Simulation summary

Compound	Symmetry	System	Method	Remark	Result	experimental value
zinc-blende GaAs	-	ε = +3% along [110], all other strain components zero	SevenNet-0 (machine-learned potential)	-	energy relative to the unstrained structure 6.166 meV/atom; stress along the uniaxial loading direction (positive for tension) 2.698 GPa	-
bunsenite (NiO)	-	under biaxial strain of +1.2% in the (001) plane	PBE	not the ground state; doubtful	mean atomic volume 9.2 Å³ per atom	unstrained NiO (Fm-3m): volume = 9.12 Å³/atom (diffraction)
orthorhombic ZrCaGe₂Si₂	Imm2, #44	-	PBEsol	-	mean density of states in a window of roughly ±0.2 eV centred on EF 0.442 states/eV per atom	-
monoclinic NiZrHfP	Pm, #6	-	PBEsol	doubtful: it includes the strain energy of another functional's geometry	ΔHf -1.06 eV/atom	-
trigonal NaCs₂F₃	P-3m1, #164	-	PBEsol	doubtful	harmonic mean of the directional hole effective masses 2.304 m_e	-
rhombohedral CoIrSi₄	R-3m, #166	-	MACE-MPA-0 (machine-learned potential)	-	elastic modulus C44 39.46 GPa; VRH Poisson's ratio 0.399; isotropic aggregate VP 5.653 km s⁻¹; polycrystalline transverse sound velocity 2.319 km s⁻¹; elastic-constant Debye temperature TD 322.1 K	-
trigonal Ga₃InN₄	P3m1, #156	-1.6% strain applied along the [0001] axis	HSE06@PBE	-	calculated minimum direct energy gap 1.555 eV	Ga3InN4 (alloy, P63mc): band gap = 2.55 eV (film, 105 nm, 295 K, optical transmission)
rhombohedral CrMgPCl	R3m, #160	-	LDA	-	mean atomic volume 18.2 Å³ per atom	-